{"formula": "Cd4SeTe3", "sg": "Pm", "case": "-1% biaxial strain in the (001) plane", "xc": "vdW-DF3-opt1", "theoretical band gap [eV]": 0.3}
{"formula": "3R-NbS₂", "case": "+1% biaxial strain in the (0001) plane", "xc": "PBEsol+DMFT", "theoretical band gap [eV]": 0.0, "expt.": "unstrained NbS2 (P63/mmc): band gap = 0 eV (a metal, no gap)"}